Compound  Symmetry  System  expt.  Method  Cell volume per atom [A^3/atom]
Sn2Au3Co3  R3m  at 2 GPa  -  LDA  16
Hg2NBr  R3m  -  -  PBE+D3(BJ)  24
cubic germanium(II) sulfide  Fm-3m  at 5 GPa  GeS (Pnma) at ambient pressure: volume = 20.48 Å³/atom (diffraction)  PBEsol  18
zirconium(IV) silicate (ZrSiO4)  P4/mmm  -  ZrSiO4 (I41/amd): volume = 10.93 Å³/atom (diffraction)  PBEsol  9
Bi2Se2Te  I-4m2  -  Bi2Se2Te (R-3m): volume = 29.43 Å³/atom (diffraction)  LDA  35
In3P2As  Cc  +0.5% uniaxial strain along [001]  -  GFN1-xTB (tight binding)  27
Sn2RbCsBr6  P4/mmm  -  -  PBE  41
cubic perovskite barium metatitanate  -  -  volume = 12.89 Å³/atom (diffraction)  rigid-ion Morse (force field)  13
Cs6OCl4  R-3c  +1% biaxial strain in the (0001) plane  unstrained Cs6OCl4 (R-3c): volume = 38.18 Å³/atom (diffraction)  PBE  41
CuAu-I-type MnPt  -  at 10 GPa, started as Cmmm  MnPt (P4/mmm) at ambient pressure: volume = 13.79 Å³/atom (diffraction)  MACE-MPA-0 (machine-learned potential)  14
Sn8AuCo  C222  -1% uniaxial strain along [100]  -  SevenNet-0 (machine-learned potential)  25
FeTaB  P-62m  -  -  MACE-MPA-0 (machine-learned potential)  11